Calculated properties

PBEsol+D3(BJ) gives fluorite-type strontium chloride (Fm-3m) (-1.6% uniaxial deformation along [110]) a lowest zone-center optical phonon frequency (negative if imaginary) of 150.1 1/cm.
PBEsol gives orthorhombic Na2PbGeTe2Se2 (Fmm2) a bulk modulus B0 of 25 GPa.
PET-OMat-S (machine-learned potential) gives orthorhombic Hf3NbC2N2 (Cmmm) a cell volume per atom of 11.9 Å³/atom.
LDA+SOC gives trigonal Hf2SSeTe2 (P3m1) a density of states within about 0.4 eV of the Fermi energy of 0.300 states/eV per atom.
PET-OMAD-S+D3(BJ) (machine-learned potential) gives trigonal Mg2H2O3 (P-3m1) (remark: without LO-TO splitting) a top zone-centre optical mode of 3740 1/cm.
r2SCAN gives triclinic Bi2Sb4O8Se (P-1) (remark: doubtful) an orientationally averaged effective hole mass (harmonic average) of 1.543 mₑ.
RS-DDH predicts that monoclinic Mg2HgZnTe3Se (Pm) has a computed bandgap of 1.75 eV.
M06-2X predicts that alpha-Zr2N2S (-2.4% uniaxial deformation along [0001]) has a computed bandgap of 4.03 eV. In experiments on Zr2N2S (P63/mmc), the optical gap is 2.9 eV (film, nanostructure, 99 nm, ellipsometry).
r2SCAN predicts that hexagonal Ca3BBiO3 (P6_3/mmc) has a cell volume per atom of 18.6 Å³/atom.
r2SCAN+D4 gives triclinic Li2AlInSeS3 (P1) (remark: doubtful) an orientationally averaged effective hole mass (harmonic average) of 0.774 mₑ.
SevenNet-l3i5 (machine-learned potential) predicts that rhombohedral Na2PbCdCl6 (R3) (+1% uniaxial deformation along [1-100]) has an energy relative to the unstrained structure of 0.177 meV per atom and a uniaxial stress (tension positive) of 0.204 GPa.
PET-OMAD-S (machine-learned potential) gives ZrTiSi2O8 (Immm) a κl,avg (300 K) of 9.004 W/(m K) and an isotopically pure lattice thermal conductivity κ_pure at 300 K, averaged over x, y and z of 9.067 W/(m K).
mBEEF gives 3C-aluminum nitride a cell volume per atom of 10.3 Å³/atom. Experiment gives AlN (P63mc) a volume of 10.43 Å³/atom (diffraction).
PBEsol predicts that monoclinic PbSi4O9 (C2) (remark: without LO-TO splitting) has a top zone-centre optical mode of 1034 1/cm.
PET-OMat-S (machine-learned potential) gives orthorhombic GeHf3C3Sn (Amm2) a lowest zone-center optical phonon frequency (negative if imaginary) of 60.17 1/cm.
r2SCAN predicts that tetragonal AgLaCuGa2 (I-4m2) has a cell volume per atom of 19.8 Å³/atom.
r2SCAN gives tetragonal NaLi2BrI2 (I4/mmm) a lowest zone-center optical phonon frequency (negative if imaginary) of 39.11 1/cm, an orientationally averaged electronic relative permittivity εr,∞ of 3.406, a polarization-averaged long-wavelength refractive index of 1.845 and a birefringence Δn (ne − no) of -0.018.
PET-OMat-S (machine-learned potential) predicts that rhombohedral HgGa4P4Te (R3m) has a second-order elastic constant C44 of 0.52 GPa and a VRH Poisson's ratio of 0.409.
r2SCAN+SOC predicts that tetragonal Ag5AuIn2 (I4/mmm) has a density of states within about 0.2 eV of the Fermi energy of 0.292 states/eV per atom.
PBEsol gives Ga7P3As3Sb (R3m) a bulk modulus B0 of 71 GPa.
HSE06 predicts that orthorhombic HfV3C2N2 (Pmmm) has a density of states within about 0.2 eV of the Fermi energy of 0.236 states/eV per atom.
PET-OMat-S (machine-learned potential) predicts that cubic TaNbCo6 (Fm-3m) (+3% (110) biaxial strain) has an energy relative to the unstrained structure of 26.75 meV per atom and an avg. in-plane stress (+ = tension) of 11.34 GPa.
LAK gives tetragonal Ti3In (P4/mmm) a density of states within about 0.2 eV of the Fermi energy of 0.833 states/eV per atom and a ⟨vF⟩ of 2.797 10⁵ m/s.
r2SCAN predicts that orthorhombic GaAlAsSb (Pmc2_1) has an E_f of -0.36 eV per atom.
Stillinger-Weber (force field) predicts that monoclinic ZnCdSSe (Cm) has a cell volume per atom of 23.8 Å³/atom.
r2SCAN+rVV10 predicts that tetragonal Ca4CoCuAg2N2 (I4/mmm) has a cell volume per atom of 18.2 Å³/atom.
PBEsol+D3(BJ) predicts that BaCuAgSnS3Se (P1) has an electron effective mass of 0.27 mₑ.
HSE06 gives Ca3Ta2O8 (C2/m) a computed minimum direct band gap of 5.952 eV.
MACE-MPA-0 (machine-learned potential) predicts that SrCuAgGeSSe3 (P1) has a cell volume per atom of 24.0 Å³/atom.
r2SCAN gives orthorhombic Hf3Ti2In (Cmmm) (6 GPa) a density of states within about 0.2 eV of the Fermi energy of 1.110 states/eV per atom.
r2SCAN predicts that tetragonal CuHf2Sb3 (P-4m2) has a density of states within about 0.2 eV of the Fermi energy of 0.482 states/eV per atom.
r2SCAN predicts that orthorhombic AgInC4P2N2 (Cmm2) has an electron effective mass of 1.42 mₑ.